Simulation summary

crystal  symmetry  case  functional  remark  volume [Å³/atom]  experimental value
trigonal HfSSe  P3̄m1  -  rVV10  -  24.2  -
trigonal AgInS₂  P3m1  -  DFT-LDA  -  20.3  AgInS2 (R-3m): volume = 19.76 Å³/atom (diffraction)
hexagonal BaPtZn  P6₃/mmc  -  hybrid DFT (HSE06)  -  26.5  -
Ba2HfS4  I4/mmm  -0.75% biaxial strain in the (001) plane  DFT-LDA  -  25.7  -
cubic Sc₃MgO  Pm3̄m  -  DFT-LDA  -  17.0  -
cubic V₃PtN  Pm3̄m  -  hybrid DFT (HSE06)  -  11.7  -
ZnTlAlSeTe3  P1  -  AM05  -  30.8  -
rhombohedral Ti₂GeC  R3m  -  HISS  -  13.0  -
tetragonal CdPbAs₂  I4̄2d  -  PET-OMat-S+D3(BJ) (machine-learned potential)  -  29.9  -
cubic LaPt₄Pd  F4̄3m  -  revTPSS  -  17.8  -
hexagonal HfMoSe₂Te₂  P6̄m2  -  DFT-LDA  -  23.3  -
trigonal ordered In₀.₅Ga₀.₅As₀.₇₅Sb₀.₂₅  P3m1  +0.5% biaxial strain in the (0001) plane  rev-vdW-DF2  -  28.0  -
rhombohedral NaRuF₆  R3̄  -1% biaxial strain in the (0001) plane  MS1  -  15.3  -
tetragonal MgBi₂  I4₁22  -  PET-OMAD-S (machine-learned potential)  -  32.4  -
orthorhombic CdSn₃O₄  Amm2  -  HSE06+D3(BJ)  -  16.2  -
BaFe2O6  P-31m  -  LAK  not the ground state  13.8  -
hexagonal W₄NiGaC₂  P6̄m2  -  DFT-LDA  -  12.6  -
chalcopyrite CuAlSe₂  I4̄2d  -  hybrid DFT (HSE06)  -  21.9  volume = 21.54 Å³/atom (diffraction)
cubic NbFeAs  F4̄3m  -  revTPSS  -  15.0  -
tetragonal ordered CdSi₀.₅Ge₀.₅P₂  I4̄  -  PET-OMAD-S (machine-learned potential)  -  21.5  -
RbKPdBr4  Pmmm  at 1.5 GPa  hybrid DFT (HSE06)  -  33.3  -
orthorhombic BaAg₂ZnSn  Imm2  -  DFT (r2SCAN)  -  24.9  -
orthorhombic ordered Al₀.₂₅In₀.₂₅Ga₀.₅As₀.₇₅Sb₀.₂₅  Amm2  -  DFT (r2SCAN)  -  25.7  -
rhombohedral CsRbK₂BeAs₂  R3m  -  HISS  -  38.1  -